At the vdW-DF3-opt1 level, Cl4 O1 Te1 in I4/m, no. 87 shows a V/N of 23.1 A^3/atom.

According to SevenNet-0 (machine-learned potential), LiNbO2 in P63/mmc (-2.4% uniaxial strain along [11-20]) has a V/N of 9.8 A^3/atom. Experimentally, unstrained LiNbO2 (P63/mmc) has a volume of 9.66 Å³/atom (diffraction).